According to N12-SX, the VMgO3 (110) surface (space group Cmcm) (18.6 Å film) has an electron affinity (EA) of 2.15 eV.

According to r2SCAN+SOC, neutral H in an interstitial position in Al2PtHf6 (space group P-62m) (27-atom cell, from the pure elements) (remark: doubtful: it includes the strain energy of another functional's geometry) has a formation energy E_f of -0.75 eV.

According to PET-OMat-S (machine-learned potential), Ag2Cu3Al5 (space group Cm) has an arithmetic mean of the Voigt and Reuss shear moduli of 41.60 GPa, a VRH Young's modulus of 109.0 GPa and a ν_VRH of 0.310.

At the DFT-PBEsol level, the Bi2Zn2Ba (100) surface (space group I4/mmm) (7.5 Å film) (remark: doubtful) shows a D(E) averaged from about 0.2 eV below to about 0.2 eV above EF of 0.315 states/eV per atom.

According to r2SCAN+rVV10, the MoYRa2O6 (110) surface (space group Fm-3m) (6.0 Å film) has a WF of 3.21 eV.

According to DFT-HSE06, a neutral vacancy on the Ba sublattice (8-fold site) in CrBa3O5 (space group I4/mcm) (36-atom cell) (remark: doubtful) has a theoretical max. energy gap near EF of 1.133 eV.

At the OFR2 level, MgCaLi2Br6 (space group R3) shows an electron band mass of 0.36 m₀.

At the GW (G0W0 from PBE) level, TaScCaBaO6 (space group F-43m) shows a theoretical electronic band gap of 4.90 eV.

According to DFT-r2SCAN, Sc substituting for Ta (site 2 of 4) in Ta8RuAlC6 (space group P-6m2) (12.5% Sc) has a D(E) averaged from about 0.4 eV below to about 0.4 eV above EF of 0.356 states/eV per atom.

According to BLYP+D3, SrBa2Cl6 (space group P-62m) (remark: doubtful: it includes the strain energy of another functional's geometry) has an E_form of -3.14 eV/atom.

According to DFT-HSE06, the (010) surface of La2S3 (space group C2/m) (6.3 Å film) has an electron affinity (EA) of 2.25 eV.

According to MACE-MPA-0 (machine-learned potential), nickel monosilicide (space group Pmmn) (remark: doubtful: it relaxed to a cell whose proportions differ from the given one's by over 8%) has an atomic volume of 11.5 A^3/atom. When NiSi (Pnma) is measured, the volume is 12.09 Å³/atom (diffraction).

At the DFT-HSE06 level, AgScSe2 (space group P-3m1) shows a theoretical max. energy gap near EF of 1.539 eV and a theoretical ε(lowest unoccupied) − ε(highest occupied) of 1.539 eV.

At the DFT-PBEsol level, a neutral Si interstitial in Zn2SnSiAs4 (space group I-42m) (32-atom cell) (remark: doubtful) shows a total spin magnetic moment of the cell of 0.474 μ_B and a highest spin magnetic moment among all atomic sites of 0.047 μ_B.

At the WC level, the Al2CS (110) surface (space group I-42d) (7.1 Å film) (remark: doubtful: it includes the strain energy of another functional's geometry) shows a surface energy γ of 1.58 J/m².

At the DFT-HSE06 level, the GaCu2RuSc4 (10-10) surface (space group R-3m) (3.9 Å film) shows a D(E) averaged from about 0.2 eV below to about 0.2 eV above EF of 0.536 states/eV per atom.

At the DFT-PBEsol level, Ni2Pt2Co3Fe3 (space group P4mm) shows a net magnetic moment μ of 1.55 μ_B/atom.

According to DFT-PBEsol, Zn2CoFeHf8 (space group I4/mmm) has an E_form of -0.20 eV/atom.

According to BEEF-vdW, the LiKS (11-20) surface (space group P63/mmc) (10.4 Å film) has an electron affinity (EA) of 2.38 eV.

At the DFT-r2SCAN level, Ti2Hf3C2N3 (space group Imm2) shows a D(E) averaged from about 0.2 eV below to about 0.2 eV above EF of 0.296 states/eV per atom.

According to r2SCAN+rVV10, the NaO2Cl (100) surface (space group C2/c) (8.7 Å film) has an electron affinity (EA) of 2.46 eV.

At the DFT-r2SCAN level, neutral C in an interstitial position in CoRh2Cr (space group I4/mmm) (32-atom cell) shows a D(E) averaged from about 0.4 eV below to about 0.4 eV above EF of 1.071 states/eV per atom, an electron spin polarization in an energy window around EF of 8.96 %, a total spin magnetic moment of the cell of 34.67 μ_B and a highest spin magnetic moment among all atomic sites of 2.577 μ_B.

According to DFT-r2SCAN, the vanadium monoxide (001) surface (space group P4/nmm) (13.4 Å film) (remark: doubtful) has a surface energy γ of -1.00 J/m².

At the DFT-HSE06 level, Cu substituting for Pt (next to 12 Pt) in MgPt7 (space group Fm-3m) (1 in 28) shows a D(E) averaged from about 0.4 eV below to about 0.4 eV above EF of 0.765 states/eV per atom.